DFT results

| Formula | Symmetry | Case | Method | Remark | Highest optical phonon frequency at Γ [cm^-1] | experimental value |
|---|---|---|---|---|---|---|
| β-lead dioxide | P42/mnm | - | vdW-DF3-opt2 | without LO-TO splitting | 603 | highest zone-centre phonon 653 cm⁻¹ (Raman) |
| trigonal Ni2Cu3 | P-3m1 | - | DFT (r2SCAN) | without LO-TO splitting | 301 | - |
| hexagonal Ti6MoAlC4 | P-6m2 | - | DFT (PBEsol) | without LO-TO splitting | 679 | - |
| cubic magnesium silicide | - | +3% (110) biaxial strain | PET-OMAD-S (machine-learned potential) | without LO-TO splitting | 275 | unstrained Mg2Si (Fm-3m): highest zone-centre phonon 266.9 cm⁻¹ (300 K, infrared-active TO mode) |
| chalcopyrite ZnSiAs2 | I-42d | at 1.5 GPa | DFT (PBEsol) | without LO-TO splitting | 399 | - |
| rhombohedral Sr2LiO2Br | R-3m | - | DFT (PBEsol) | without LO-TO splitting | 794 | - |
| rhombohedral KScSe2 | R-3m | - | DFT (r2SCAN) | without LO-TO splitting | 279 | - |
| XeCl2 | I4/mmm | - | rVV10 | without LO-TO splitting | 437 | - |
| cubic HfIrAuIn | F-43m | - | PET-OMAD-S (machine-learned potential) | without LO-TO splitting | 152 | - |
| CuAlSTe | Cc | +1% biaxial strain in the (001) plane | DFT (PBEsol) | without LO-TO splitting | 407 | - |
| cubic FrKTiCl6 | F-43m | - | hybrid DFT (HSE06) | without LO-TO splitting | 329 | - |
| tetragonal FrCsAt2 | P4/mmm | +1.6% (001) biaxial strain | DFT (PBEsol) | without LO-TO splitting | 50 | - |
| tetragonal ScZr2Si | I-4m2 | - | hybrid DFT (HSE06) | without LO-TO splitting | 271 | - |
| Sc5SbP4 | Immm | on the lattice of Y5SbP4 | MACE-MPA-0 (machine-learned potential) | without LO-TO splitting | 264 | - |
| tetragonal CdHg2ZnTe4 | P-4m2 | +2% (110) biaxial strain | PET-OMat-S (machine-learned potential) | without LO-TO splitting | 161 | - |
| SnIn2Se4 | R-3m | - | rVV10 | without LO-TO splitting | 180 | - |
| hexagonal Y2Ni2Te | P-6m2 | +1% (0001) biaxial strain | DFT (r2SCAN) | without LO-TO splitting | 225 | - |
| HfNbSnS6 | R3 | - | rVV10 | without LO-TO splitting | 338 | - |
| hexagonal KBeSb | P-6m2 | - | PET-MAD-S 1.6+D3(BJ) (machine-learned potential) | without LO-TO splitting | 498 | - |
| triclinic HgGaF4 | P-1 | - | HSE06+D3(BJ) | without LO-TO splitting | 584 | - |
| Ga4P2AsSb | P3m1 | -1% uniaxial strain along [1-100] | GFN1-xTB (tight binding) | without LO-TO splitting | 334 | - |
| rock-salt PbSe | Fm-3m | +0.5% biaxial strain in the (110) plane | rev-vdW-DF2 | without LO-TO splitting | 49 | unstrained PbSe (Fm-3m): zone-centre TO phonon 44 cm⁻¹ (300 K) |
| cubic TaNi2In | Fm-3m | - | PET-OMat-S (machine-learned potential) | without LO-TO splitting | 193 | - |
| tetragonal AgAuSn2 | P4/mmm | - | hybrid DFT (HSE06) | without LO-TO splitting | 99 | - |